Computed values

At the r2SCAN+rVV10 level, cesium magnesium iodide (CsMgI3) [P63/mmc] shows a formation energy from the elements of -1.48 eV atom⁻¹.
At the r2SCAN level, chromium tantalate (CrTaO4) [I41md] shows a formation energy from the elements of -2.85 eV atom⁻¹.
At the r2SCAN level, Zn4Zr5 [P63/mcm] shows a formation energy from the elements of -0.23 eV atom⁻¹.
At the r2SCAN+U level, WMo2O6 [P42/mnm] shows a formation energy from the elements of -2.10 eV atom⁻¹.
According to r2SCANh, Zn4Cd4Mg8OS15 [Cm] has a formation energy from the elements of -1.33 eV atom⁻¹.
At the r2SCAN level, Ta2Sc2C3 [R-3m] shows a formation energy from the elements of -0.76 eV atom⁻¹.
According to r2SCAN, CoGeAs [Pmn21] has a formation energy from the elements of -0.11 eV atom⁻¹.
At the r2SCAN level, zirconium monosulfide (ZrS) [P4/nmm] shows a formation energy from the elements of -1.67 eV atom⁻¹.
According to r2SCAN, Cd9Cu2La [I41/amd] has a formation energy from the elements of -0.17 eV atom⁻¹.
According to r2SCAN, AuMg3 [P63/mmc] has a formation energy from the elements of -0.42 eV atom⁻¹.
At the r2SCAN level, Gd3Ta12SbO36 [Cm] shows a formation energy from the elements of -3.15 eV atom⁻¹.
According to r2SCAN, TiNb5C5 [C2/m] has a formation energy from the elements of -0.72 eV atom⁻¹.
According to HSE06, AlInSe3 [P61] has a formation energy from the elements of -0.83 eV atom⁻¹.
According to r2SCAN+rVV10, ZrCu2Br6 [C2/m] has a formation energy from the elements of -1.00 eV atom⁻¹.
At the r2SCAN level, WFeN2 [P63/mmc] shows a formation energy from the elements of -0.40 eV atom⁻¹.
At the r2SCAN+rVV10 level, HfTi2O6 [Pbcn] shows a formation energy from the elements of -3.54 eV atom⁻¹.
At the r2SCAN level, Cu3PbS4 [P3m1] shows a formation energy from the elements of -0.35 eV atom⁻¹.
At the r2SCAN level, cubic cadmium sulfide [F-43m] shows a formation energy from the elements of -0.81 eV atom⁻¹. When CdS (F-43m) is measured, the formation enthalpy is -148 kJ/mol (give or take 0.022, at 298 K, by oxide melt solution calorimetry).
At the r2SCAN+rVV10 level, SnMgAg2S4 [I-4] shows a formation energy from the elements of -0.65 eV atom⁻¹.
According to r2SCAN, Ga3ZnTi5 [P63/mcm] has a formation energy from the elements of -0.46 eV atom⁻¹.
According to HSE06+D3, B4 magnesium sulfide has a formation energy from the elements of -1.61 eV atom⁻¹. Experimentally, MgS (niningerite, Fm-3m) has a formation enthalpy of -348 kJ/mol (298.15 K).
At the r2SCAN level, K6PdSi2 [R-3m] shows a formation energy from the elements of 0.03 eV atom⁻¹.
At the PBEsol level, BeGa2S4 [I-42m] shows a formation energy from the elements of -0.82 eV atom⁻¹.
According to r2SCAN+rVV10, BaPtGa3 [Cmcm] has a formation energy from the elements of -0.72 eV atom⁻¹.